When Ti2ZnN [No. 194] (uniaxial strain ε = +1.2% along [1-100]) is calculated with DFT (r2SCAN) (remark: without LO-TO splitting), the ω_max(Γ) is 615 cm⁻¹.
We ran PBEsol+DMFT on CoAl [No. 123] and found that its calculated band gap is 0.00 eV. Experimentally, CoAl (Pm-3m) has a band gap of 0 eV (metallic, no gap).
We ran DFT (r2SCAN) on InBPSb [Pmm2] (remark: without LO-TO splitting) and found that its ω_max(Γ) is 771 cm⁻¹.
When wulfenite (PbMoO4) [No. 88] is calculated with PET-OMat-S (machine-learned potential), the mean atomic volume is 15.5 A^3/atom. In experiments on it, the volume is 14.90 Å³/atom (diffraction).